First-principles data

Task: estimate the SCAN result for BiInS$_2$ in P2/c (in the AlBiS$_2$ lattice).
Answer: theoretical energy gap 0.0 eV

Task: estimate the PBEsol result for LaSb2O4Cl in P4/mmm (remark: without LO-TO splitting).
Answer: highest optical phonon frequency at Γ 520 cm⁻¹

Q: What does r2SCAN give for Ni$_4$Ti in I4/m?
A: The lowest ω$_{opt}$(Γ) (< 0 if imaginary) is 166.4 cm⁻¹.

Q: What does PBEsol give for ordered In$_{0.4}$Al$_{0.6}$P in I$\bar{4}$m2 (at 1 gigapascals) (remark: without LO-TO splitting)?
A: The highest optical phonon frequency at Γ is 446 cm⁻¹.

Q: What does CAM-B3LYP give for MgPRb in P4/nmm?
A: The theoretical minimum direct band gap is 4.977 eV.

Task: estimate the PBEsol result for wolframite-type scandium tantalate ((010) plane strained biaxially by -0.75%).
Answer: theoretical minimum direct band gap 4.154 eV

Task: estimate the HSE06 result for SrLaAu2P2 in P-3m1 (-3.6% uniaxial strain along [11-20], other dimensions held) (remark: without LO-TO splitting).
Answer: highest optical phonon frequency at Γ 288 cm⁻¹

Task: estimate the HSE06 result for CaAu2 in Imma (remark: doubtful: it includes the strain energy of another functional's geometry).
Answer: heat of formation -0.7 eV atom⁻¹

Q: What does r2SCAN give for P$_2$V$_3$Zr in I4mm?
A: The calculated density is 5.967 g/cm3, the average nearest-neighbor distance ⟨d$_{NN}$⟩ is 2.508 Å, the unit-cell edge length a is 3.569 Å, the c-axis lattice parameter is 13.37 Å and the average nearest-neighbor distance at the 5-coordinate Zr site is 2.595 Å.

Q: What does r2SCAN give for Cd2SnPbAs4 in I-42m?
A: The density of electronic states g(E) within roughly 0.2 eV on either side of the Fermi level is 0.098 states/eV per atom.

Q: What does r²SCAN+rVV10 give for PtPbSbO6 in P312?
A: The heat of formation is -1.2 eV atom⁻¹.

Q: What does optB86b-vdW give for B19 NbPt (uniaxial [001] strain of +1.6%)?
A: The density of electronic states g(E) within roughly 0.2 eV on either side of the Fermi level is 0.875 states/eV per atom, the average Fermi velocity is 3.982 10⁵ m/s, the elastic strain energy is 3.867 meV/atom and the σ$_{uniaxial}$ (tensile > 0) is 4.931 GPa.

Task: estimate the r²SCAN+D3(BJ)-ATM result for AsPSnZn in R3m.
Answer: theoretical energy gap 0.3 eV

Q: What does r²SCAN+D3(BJ) give for CdNa$_2$SSe$_3$Sn in P1?
A: The theoretical energy gap is 2.0 eV.

Task: estimate the HSE06 result for Ba2Mg3Al in R-3m.
Answer: elastic stiffness coefficient c$_{33}$ 46.17 GPa, elastic stiffness coefficient c$_{44}$ 16.15 GPa, Poisson's ratio ν$_H$ in the Hill approximation 0.245, longitudinal wave velocity of the polycrystalline aggregate 3.792 km s⁻¹, polycrystalline transverse sound velocity 2.202 km s⁻¹ and Debye temperature Θ$_D$ from the average sound velocity 229.6 K

Q: What does SOGGA give for Hf$_2$Se$_5$TeZr in Cm (remark: doubtful: it includes the strain energy of another functional's geometry)?
A: The heat of formation is -1.2 eV atom⁻¹.

Task: estimate the optB88-vdW result for Co$_2$SnZn in Fm$\bar{3}$m.
Answer: density of electronic states g(E) within roughly 0.2 eV on either side of the Fermi level 0.678 states/eV per atom, average Fermi velocity 2.975 10⁵ m/s, spin polarisation of the electronic states near the Fermi level 33.76 % and highest spin magnetic moment among all atomic sites 0.216 μ_B

Task: estimate the HSE06 result for ordered Sr$_{0.5}$Ca$_{0.5}$O in I4$_1$/amd.
Answer: theoretical minimum direct band gap 4.970 eV

Q: What does SevenNet-l3i5 (machine-learned potential) give for In$_2$MnS$_2$Se$_2$ in P1?
A: The shear modulus (VRH average) is 13.04 GPa, the Hill Young's modulus E$_H$ is 33.78 GPa, the Poisson's ratio ν$_H$ in the Hill approximation is 0.295, the longitudinal wave velocity of the polycrystalline aggregate is 3.197 km s⁻¹, the polycrystalline transverse sound velocity is 1.723 km s⁻¹ and the Debye temperature Θ$_D$ from the average sound velocity is 190.0 K.

Q: What does rVV10 give for α-arsenic telluride in C2/m ((001) plane strained biaxially by +1%) (remark: without LO-TO splitting)?
A: The highest optical phonon frequency at Γ is 180 cm⁻¹.
Experimentally, unstrained As2Te3 (alpha, monoclinic, C2/m) has a highest zone-centre phonon of 200 cm⁻¹ (powder, 300 K, Raman spectroscopy).

Q: What does HSE06 give for Sc2ZnAl in P4/mmm?
A: The density of electronic states g(E) within roughly 0.2 eV on either side of the Fermi level is 0.416 states/eV per atom, the average Fermi velocity is 4.583 10⁵ m/s, the shear modulus (VRH average) is 53.58 GPa, the Hill Young's modulus E$_H$ is 131.5 GPa, the elastic stiffness coefficient c$_{11}$ is 114.1 GPa and the elastic stiffness coefficient c$_{12}$ is 60.15 GPa.

Task: estimate the HSE06 result for As$_4$BGa$_3$ in R3m.
Answer: theoretical minimum direct band gap 0.675 eV

Q: What does WC give for Mn2GaB6 in R-3m?
A: The density of electronic states g(E) within roughly 0.2 eV on either side of the Fermi level is 0.397 states/eV per atom, the spin polarisation of the electronic states near the Fermi level is 44.99 % and the highest spin magnetic moment among all atomic sites is 2.328 μ_B.

Task: estimate the PBEsol result for As$_2$CaCs$_2$Mg in P$\bar{4}$m2.
Answer: lowest ω$_{opt}$(Γ) (< 0 if imaginary) 51.73 cm⁻¹, relative permittivity ε$_r$ (electronic contribution, averaged over directions) 6.876 and static refractive index n(0) averaged over directions 2.622